Simulation summary

With HSE06 hybrid DFT, we obtain for hexagonal Ba₃Ag₄S₅ (space group P6₃/mmc) a calculated least direct gap of 1.97 eV.
Calculations on the (10-10) surface of wurtzite InN (space group P63mc) with r2SCAN+rVV10 yield an ionization energy of 5.3 eV.
With r2SCAN meta-GGA, we obtain for monoclinic zirconium pyroarsenate (ZrAs₂O₇) (space group P2₁/c) a volume of 16 Å³ per atom.
Calculations on trigonal CsTh₂N₃ (space group P3̄m1) with r2SCAN+rVV10 yield a formation energy of -1.5 eV per atom.
With GGA-PBEsol, we obtain for TiC on 14 monolayers of aluminum nitride on GaN at a strain of −2.4% with indium in channel monolayer 3 (remark: planes in order from the GaN) a sheet density of 19.1 10¹²/cm², a mean barrier height of 2.34 eV, a least buckling of a nitride plane of 0.60 Å, a depth of the electron gas of 5.76 Å and a subband splitting of 1.18 eV.
Calculations on the (110) surface of Th3Sn (space group Pm-3m) with GGA-PBE yield a surface energy of 1.2 J/m².
With r2SCAN meta-GGA, we obtain for hexagonal rubidium metazirconate (Rb₂ZrO₃) (space group P6₃/mcm) a volume of 17 Å³ per atom.
Calculations on orthorhombic Li₃AuTe₂ (space group Ibam) with r2SCAN meta-GGA yield a magnetic moment of 0.0 μB per atom.
Calculations on hexagonal V₂CN (space group P6₃/mmc) with r2SCAN+rVV10 yield a volume of 9 Å³ per atom.
With r2SCAN meta-GGA, we obtain for an orthorhombic ordered BeTe₀.₇₅Se₀.₂₅(100) slab (space group Pmn2₁) a semilocal ionisation energy of 5.39 eV and a semilocal electron affinity of 2.66 eV.
With r2SCAN+U, we obtain for CuCr2O7 (space group P-1) a formation energy of -1.4 eV per atom.
In the lab, LiP (P21/c) shows a volume of 15.58 Å³/atom (diffraction). Calculations on LiP (space group P21/c) with r2SCAN meta-GGA yield a volume of 16 Å³ per atom.